[LDA] BaAlInPo4 in I222 (remark: doubtful: the gap is so narrow that the bands may be inverted): directionally averaged hole effective mass (harmonic mean) = 0.164 mₑ
[r2SCAN] Ba2Au7Bi in No. 115, Cd_Bi, substitution level 1/4: a-axis length = 4.555 Å, unit-cell parameter c = 12.12 Å, average bond length at the dopant site (8 nearest neighbors) = 2.967 Å, relative variation of the volume per atom = -0.532 %
[r2SCAN] MgZnGaAl2 in I4mm, Hg substituting for Al, 1 in 10: a-axis length = 3.999 Å, unit-cell parameter c = 11.39 Å, average bond length at the dopant site (8 nearest neighbors) = 2.770 Å, relative variation of the volume per atom = 1.292 %
[HSE06+D3] LiYI4 in No. 10, nanosheet, 1-layer-thick film: ionization potential (IP) = 7.0 eV
[HISS] EuPtGe in No. 198, (001)-oriented surface, film thickness 12.9 Å: magnetic moment per atom = 2.4 μB per atom
[r2SCAN+rVV10] ordered Sn0.5Ge0.5S0.125Se0.875 in No. 6, neutral S_Se (site 5 of 5), relative to the pure elements, supercell of 32 atoms: formation energy = -0.2 eV
[r2SCAN] VW5Mo6 in Immm: DOS within ~0.4 eV of E_F = 0.471 states/eV per atom
[PBEsol+SOC] BaNi4O8 in No. 166, Bi_Ni (site 1 of 2), 25% Bi doping: DOS within ~0.4 eV of E_F = 0.240 states/eV per atom, total spin moment m_s of the cell = 2.997 μ_B, max. atomic spin moment m_s = 0.697 μ_B, largest magnitude of the atomic orbital moment μ_L = 0.060 μ_B
[PET-OMAD-S (machine-learned potential)] aluminum antimonide (AlSb) in No. 63: volume per atom = 23 A^3/atom [observed: AlSb (F-43m): volume 28.86 Å³/atom (diffraction)]
[PBEsol] CsCdAs, (100)-oriented slab, roughly 9 angstroms thick, using the ordered phase's crystallographic axes, outermost arsenic atoms replaced by bismuth: ionization potential (IP) = 2.8 eV
[revM06] RbLiH2Br4 in I222: volume per atom = 27 A^3/atom
[r2SCAN] Ti2Co3Ir3 in R-3m: elastic constant C33 = 533.7 GPa, elastic constant C44 = 127.8 GPa, Poisson's ratio ν_H in the Hill approximation = 0.267, polycrystalline P-wave velocity = 5.920 km s⁻¹, shear sound speed (polycrystalline) = 3.339 km s⁻¹, Debye temperature from elastic constants = 471.2 K